formula  space group  system  theory  remark  result  experiment
BaCu2MnO6  R-3  -  r²SCAN+U  -  volume 13.6 Å³/atom  -
BeAl2Te4  I-42m  -  HSE06+D3  -  volume 28.1 Å³/atom  -
CdI2-type MgI2  P-3m1  -  DD-RSH-CAM  -  theoretical DD-RSH-CAM band gap 5.30 eV  -
TmNi4B  P6/mmm  -  r2SCAN  -  volume 11.9 Å³/atom  volume 12.28 Å³/atom (diffraction)
Zr2TlN (10-11)  P63/mmc  -  r²SCAN+rVV10  -  surface energy γ 1.74 J/m^2  -
Mg6In2Sn  P-62m  -  r2SCAN  -  net spin moment 0.00 μB/atom  -
InRhV2O8  C2/m  N on O's site  the study of a defect (r²SCAN, against HSE06's band edges)  -  E_form (mid-gap Fermi level, growth conditions favoring the defect) 3.20 eV; E_peak of the acceptor emission 1.30 eV; classical capture barrier 1.12 eV  -
C15 HfW2 (211)  Fd-3m  -  r2SCAN  -  surface energy γ 3.36 J/m^2  -
Na2Sc2Si3O10  P-1  -  r2SCAN  -  volume 11.8 Å³/atom  -
AlN:Mg ([Mg] = 10^16 cm⁻³, growth temperature 1100 °C, anion share 1)  -  -  Ours   (r²SCAN)  -  Fermi energy at room temperature 0.282 eV; log10 dopant solubility [cm^-3] 18.46; thermodynamic supersaturation -1.32 eV  -
LaNiAlGe2  I4mm  -  r2SCAN  -  theoretical energy band gap 0.00 eV  -
magnesium-doped Ga2O3 with a dopant concentration of 10^19.3 cm⁻³, grown at 1300 °C with anion share 1 and a hydrogen partial pressure of 10^0 bar  -  -  Ours   (r²SCAN)  hydrogen from H2 or its compound with the anion, whichever gives it the lower chemical potential  E_A − E_V 0.385 eV  -
WS2:Nb ([Nb] = 10^20.7 cm⁻³, growth temperature 1100 °C, anion share 0.7)  -  -  VASP (PBEsol with hybrid band edges)  -  decimal logarithm of the hole number density per cubic centimetre 20.70; log10 dopant solubility [cm^-3] 20.44; thermodynamic supersaturation 0.185 eV  -
Pd4SbP  Cmc21  -  r2SCAN  -  formation enthalpy -0.47 eV atom⁻¹  -
TiGe3O8  P-4m2  -  r²SCAN+rVV10  -  net spin moment 0.00 μB/atom  -
Si: the Si(001) surface with 2 Ge, 1 Sb and 1 Si added, structure 24cbec  -  -  r2SCAN  -  energy relative to the starting structure -1.99 eV  -
SiSeS  I212121  -  r²SCAN+rVV10  -  theoretical density 3.25 g/cc; energy above the lowest-energy combination of other phases 13 meV per atom; cohesive energy (E_coh) 4.15 eV atom⁻¹  SiSeS (phase not stated): density 2.67 g/cm³ (orthorhombic, shock-synthesised, X-ray density)
Ir3Ge7-type Mo3Sb7  -  -  r2SCAN  -  formation enthalpy 0.00 eV atom⁻¹  -
Tl3TaS4 (110)  I-43m  -  r²SCAN+rVV10  -  semilocal IP 5.66 eV; EA (semi-local DFT) 2.84 eV  -
MgNiO3  R-3  -  r²SCAN+U  -  volume 9.3 Å³/atom  -
GaP:Be ([Be] = 10^18.75 cm⁻³, growth temperature 850 °C, anion share 0.7)  -  -  Ours   (r²SCAN)  -  decimal logarithm of the hole number density per cubic centimetre 18.75; log10 of the compensating charge concentration in cm⁻³ 13.74; thermodynamic supersaturation -0.377 eV  -
ThNiSn  Pnma  -  r2SCAN  -  theoretical energy band gap 0.00 eV  -
TlCuO  C2/m  (010) surface  r²SCAN+rVV10  -  semilocal IP 3.49 eV; EA (semi-local DFT) 3.19 eV  -
InBr2F  C2/m  -  r²SCAN+rVV10  -  conduction-band effective mass 0.50 m₀  -